Computed values

Task: estimate the PET-MAD-S 1.6 (machine-learned potential) result for GaInSn₂ [P4/mmm, tetragonal] (remark: without LO-TO splitting).
Answer: highest-frequency Γ mode without LO–TO splitting 127 cm⁻¹

Task: estimate the DFT (PBEsol) result for HgO₄S [Pmn2₁, orthorhombic] (remark: without LO-TO splitting).
Answer: highest-frequency Γ mode without LO–TO splitting 1110 cm⁻¹

Task: estimate the r2SCAN meta-GGA result for FeSi₂ [P4/mmm, tetragonal] (-0.8% biaxial strain in the (001) plane) (remark: without LO-TO splitting).
Answer: highest-frequency Γ mode without LO–TO splitting 559 cm⁻¹

Task: estimate the SevenNet-l3i5 (machine-learned potential) result for Ge₂SbTl [I4̄2d, tetragonal] (remark: without LO-TO splitting).
Answer: highest-frequency Γ mode without LO–TO splitting 178 cm⁻¹

Q: What does B3LYP give for CuInMn₂S₄ [I4̄2m, tetragonal] (remark: without LO-TO splitting)?
A: The highest-frequency Γ mode without LO–TO splitting is 303 cm⁻¹.

Q: What does r2SCAN meta-GGA give for α-RbN3 [I4/mcm] (remark: without LO-TO splitting)?
A: The highest-frequency Γ mode without LO–TO splitting is 2100 cm⁻¹.
In experiments on RbN3 (I4/mcm), the highest zone-centre phonon is 2008 cm⁻¹ (infrared).

Task: estimate the r2SCAN meta-GGA result for CsIn5Bi2 [P3m1] (remark: without LO-TO splitting).
Answer: highest-frequency Γ mode without LO–TO splitting 168 cm⁻¹

Q: What does r2SCAN meta-GGA give for BaNa₂Y [P4/mmm, tetragonal] (on the lattice of BaCa2Y) (remark: without LO-TO splitting)?
A: The highest-frequency Γ mode without LO–TO splitting is 143 cm⁻¹.

Q: What does DFT (PBEsol) give for SnV₅ [Cmmm, orthorhombic] (remark: without LO-TO splitting)?
A: The highest-frequency Γ mode without LO–TO splitting is 336 cm⁻¹.

Q: What does r2SCAN meta-GGA give for As₂CdMgP₂Sr₄ [Pm, monoclinic] (remark: without LO-TO splitting)?
A: The highest-frequency Γ mode without LO–TO splitting is 323 cm⁻¹.

Q: What does DFT (PBEsol) give for Na2AuCuTe2 [P-6m2] (remark: without LO-TO splitting)?
A: The highest-frequency Γ mode without LO–TO splitting is 172 cm⁻¹.

Task: estimate the PET-MAD-S 1.6 (machine-learned potential) result for HfN₆Y₄Zr [C2/m, monoclinic] (-2.4% biaxial strain in the (001) plane) (remark: without LO-TO splitting).
Answer: highest-frequency Γ mode without LO–TO splitting 573 cm⁻¹

Q: What does DFT (PBEsol) give for Au₂LaP₂Sr [P3̄m1, trigonal] (-2.4% uniaxial strain along [11-20]) (remark: without LO-TO splitting)?
A: The highest-frequency Γ mode without LO–TO splitting is 275 cm⁻¹.

Q: What does DFT (PBEsol) give for InGa3Al2N6 [Cm] (remark: without LO-TO splitting)?
A: The highest-frequency Γ mode without LO–TO splitting is 743 cm⁻¹.

Task: estimate the HSE12s result for SiZn₃ [P6₃/mmc, hexagonal] (remark: without LO-TO splitting).
Answer: highest-frequency Γ mode without LO–TO splitting 270 cm⁻¹

Task: estimate the PET-MAD-S 1.6 (machine-learned potential) result for arsenopyrite-type AsFeSe (remark: without LO-TO splitting).
Answer: highest-frequency Γ mode without LO–TO splitting 327 cm⁻¹

Q: What does PBEsol+D3(BJ) give for Al₃AsGaSb₃ [P3m1, trigonal] (+2.4% uniaxial strain along [0001], other dimensions held) (remark: without LO-TO splitting)?
A: The highest-frequency Γ mode without LO–TO splitting is 345 cm⁻¹.

Task: estimate the DFT (PBEsol) result for wurtzite-stannite Cu₂S₄SiZn (+2.25% uniaxial strain along [001]) (remark: without LO-TO splitting).
Answer: highest-frequency Γ mode without LO–TO splitting 507 cm⁻¹

Task: estimate the r2SCAN meta-GGA result for I₂KTl [R3m, rhombohedral] (+1.5% uniaxial strain along [11-20]) (remark: without LO-TO splitting).
Answer: highest-frequency Γ mode without LO–TO splitting 109 cm⁻¹

Q: What does PET-OMat-S (machine-learned potential) give for Cd₅S₄Se [R3m, rhombohedral] (remark: without LO-TO splitting)?
A: The highest-frequency Γ mode without LO–TO splitting is 279 cm⁻¹.

Task: estimate the r2SCAN meta-GGA result for InAlPAs [R3m] (+0.5% biaxial strain in the (0001) plane) (remark: without LO-TO splitting).
Answer: highest-frequency Γ mode without LO–TO splitting 418 cm⁻¹

Q: What does Stillinger-Weber (force field) give for CdHg₃STe₃ [Amm2, orthorhombic] (remark: without LO-TO splitting)?
A: The highest-frequency Γ mode without LO–TO splitting is 335 cm⁻¹.

Q: What does r2SCAN meta-GGA give for Li₂O₄PTl [I4̄2m, tetragonal] (-1.5% uniaxial strain along [100]) (remark: without LO-TO splitting)?
A: The highest-frequency Γ mode without LO–TO splitting is 985 cm⁻¹.

Task: estimate the HSE06 hybrid DFT result for AlNbO₆Sr₂ [I4/m, tetragonal] (remark: doubtful; without LO-TO splitting).
Answer: highest-frequency Γ mode without LO–TO splitting 863 cm⁻¹

Task: estimate the SOGGA11 result for C₂SiZr [P3m1, trigonal] (at 10 GPa) (remark: without LO-TO splitting).
Answer: highest-frequency Γ mode without LO–TO splitting 825 cm⁻¹

Q: What does DFT (PBEsol) give for C₄HfSn₂Ti [P3m1, trigonal] (-1% biaxial strain in the (11-20) plane) (remark: without LO-TO splitting)?
A: The highest-frequency Γ mode without LO–TO splitting is 738 cm⁻¹.

Q: What does r2SCAN meta-GGA give for In₂Ir [C2/m, monoclinic] (+3% biaxial strain in the (001) plane) (remark: without LO-TO splitting)?
A: The highest-frequency Γ mode without LO–TO splitting is 172 cm⁻¹.

Q: What does r2SCAN meta-GGA give for CdMg₂Te₅Zn₂ [R3m, rhombohedral] (remark: without LO-TO splitting)?
A: The highest-frequency Γ mode without LO–TO splitting is 286 cm⁻¹.

Q: What does DFT (PBEsol) give for Ti₂Zn [P6₃/mmc, hexagonal] (remark: without LO-TO splitting)?
A: The highest-frequency Γ mode without LO–TO splitting is 260 cm⁻¹.

Task: estimate the r2SCAN meta-GGA result for PbSe2 [I4/mcm] (remark: doubtful: the cell may not be fully relaxed; without LO-TO splitting).
Answer: highest-frequency Γ mode without LO–TO splitting 271 cm⁻¹

Task: estimate the r2SCAN meta-GGA result for Al₂Ga₂InSb₅ [Cm, monoclinic] (remark: without LO-TO splitting).
Answer: highest-frequency Γ mode without LO–TO splitting 316 cm⁻¹

Q: What does PET-OMat-S (machine-learned potential) give for AlCu₇ [Fm3̄m, cubic] (on the lattice of Rh7Al) (remark: without LO-TO splitting)?
A: The highest-frequency Γ mode without LO–TO splitting is 218 cm⁻¹.